Simulation summary

* Ga₃Rh₂ (#164): GGA-PBE heat of formation -0.52 eV atom⁻¹
* CeRhSb (Pnma): r²SCAN heat of formation -1.09 eV atom⁻¹
* beta-manganese dioxide (#136): r²SCANh heat of formation -1.91 eV atom⁻¹ [measured: formation enthalpy = -520.7 kJ/mol (pyrolusite, 298 K)]
* Cu₂Ti₃Ge₃ (#193): r²SCAN heat of formation -0.33 eV atom⁻¹
* zinc-blende CdTe (F-43m): r²SCAN+rVV10 heat of formation -0.52 eV atom⁻¹ [measured: formation enthalpy = -92.5 kJ/mol (single crystal, 298 K)]
* Ti₃C₂P₂ (#164): r²SCAN heat of formation -0.84 eV atom⁻¹
* CdI2-type zirconium ditelluride: r²SCAN heat of formation -1.07 eV atom⁻¹ [measured: formation enthalpy = -294.1 kJ/mol (powder, 298.15 K, fluorine combustion calorimetry)]
* Ni₃Sc₂TbSb₃ (#119): r²SCAN heat of formation -0.98 eV atom⁻¹
* BaRuGe (Cmcm): r²SCAN heat of formation -0.50 eV atom⁻¹
* Ti5Ta2C2N6 (C2/m): r²SCAN heat of formation -1.49 eV atom⁻¹
* OsHfSi (#189): r²SCAN heat of formation -0.90 eV atom⁻¹
* PtCdSb (F-43m): r²SCAN heat of formation -0.41 eV atom⁻¹
* AgLiF₆ (#148): r²SCAN+rVV10 heat of formation -1.47 eV atom⁻¹
* SnThF₈ (#100): r²SCAN+rVV10 heat of formation -3.51 eV atom⁻¹
* Ir₇ThBa (#166): GGA-PBE heat of formation -0.29 eV atom⁻¹
* Ca₃N₂ (calcium nitride) (#164): r²SCAN heat of formation -0.87 eV atom⁻¹ [measured: Ca3N2 (hexagonal): formation enthalpy = -0.895 eV/atom]
* r-boron nitride (#160): r²SCAN+D4 heat of formation -1.40 eV atom⁻¹ [measured: formation enthalpy = -247.6 kJ/mol (r-BN (rhombohedral), 298 K, derived from measured w-BN to r-BN transformation enthalpy, transformation enthalpy calorimetry)]
* Co₃Sc₂Si₅ (#128): GGA-PBEsol heat of formation -0.82 eV atom⁻¹
* NbPSe (#71): r²SCAN heat of formation -0.83 eV atom⁻¹
* RhPdSb2 (P21/m): BEEF-vdW heat of formation -0.39 eV atom⁻¹
* SrRhGa (I4/mmm): r²SCAN+rVV10 heat of formation -0.58 eV atom⁻¹
* In₂Pt₈Po (#123): r²SCAN heat of formation -0.30 eV atom⁻¹
* Y₂Lu₂ON₃ (#123): GGA-PBE heat of formation -2.05 eV atom⁻¹
* LaNiAs (P-6m2): GGA-PBE heat of formation -1.06 eV atom⁻¹
* Cd₂Pd₁₁Ba₄H₂ (#12): GGA-PBEsol heat of formation -0.48 eV atom⁻¹
* KLiY2O4 (R-3m): r²SCAN heat of formation -3.04 eV atom⁻¹
* BiHg2O(BO3) (Cm): r²SCAN+rVV10 heat of formation -1.31 eV atom⁻¹
* Te₂O₃F₂ (#2): r²SCAN+rVV10 heat of formation -1.57 eV atom⁻¹
* AlNi₂Mg₂ (#139): r²SCAN heat of formation -0.33 eV atom⁻¹
* Pt2B2Xe (I4/mmm), no spin: r²SCAN+rVV10 heat of formation 0.34 eV atom⁻¹
* CaYOF3 (P4/nmm): r²SCAN+rVV10 heat of formation -4.27 eV atom⁻¹
* AlTlF₆ (#84): r²SCAN+rVV10 heat of formation -2.89 eV atom⁻¹